DFT results

[PBE+D3] CsErSe3Zn (Cmcm): atomic volume = 29.0 Å³ per atom [measured: volume 29.45 Å³/atom (153 K, diffraction)]
[r²SCAN0] EuMg2Sb2 (P-3m1): unit-cell edge length a = 4.696 Å, c-axis length = 7.781 Å [measured: a = 4.653, c = 7.667 Å (trigonal CaAl2Si2-type, single crystal, 6.6 K, single-crystal neutron diffraction)]